Simulation summary

compound	symmetry	system	experimental value	theory	result
Li7CuO3(O2)4	Cm, monoclinic	-	-	PBE	formation energy -1.08 eV per atom
Co2MnS4	Imma, orthorhombic	-	-	PBE	atomic volume 15.2 A^3/atom
Sr2Co2O5	Amm2, orthorhombic	-	-	r2SCAN+U	calculated density 5.21 g cm⁻³; energy above the convex hull of competing phases 25 meV per atom
Li4IrO5	C2/c, monoclinic	-	-	r2SCAN	largest atomic magnetic moment 1.01 Bohr magnetons; net magnetization 0.00 T; energy advantage of parallel spin alignment over the best alternative arrangement -107 meV per magnetic atom
Zn2P2Se6	R-3	-	-	r2SCAN	total magnetic moment per atom 0.00 Bohr magnetons per atom
YbGaAl	P6_3/mmc, hexagonal	-	-	r2SCAN	calculated density 7.33 g cm⁻³; energy above the convex hull of competing phases 39 meV per atom; cohesive energy Ec 3.36 eV per atom; N(EF) 0.66 per eV per atom
ScPd2Sn	P6_3/mmc, hexagonal	nonmagnetic calculation	ScPd2Sn (Fm-3m): volume = 17.19 Å³/atom (diffraction)	r2SCAN	atomic volume 18.5 A^3/atom
K2MnVCl6	Fm-3m, cubic	-	-	r2SCAN+U	formation energy -1.86 eV per atom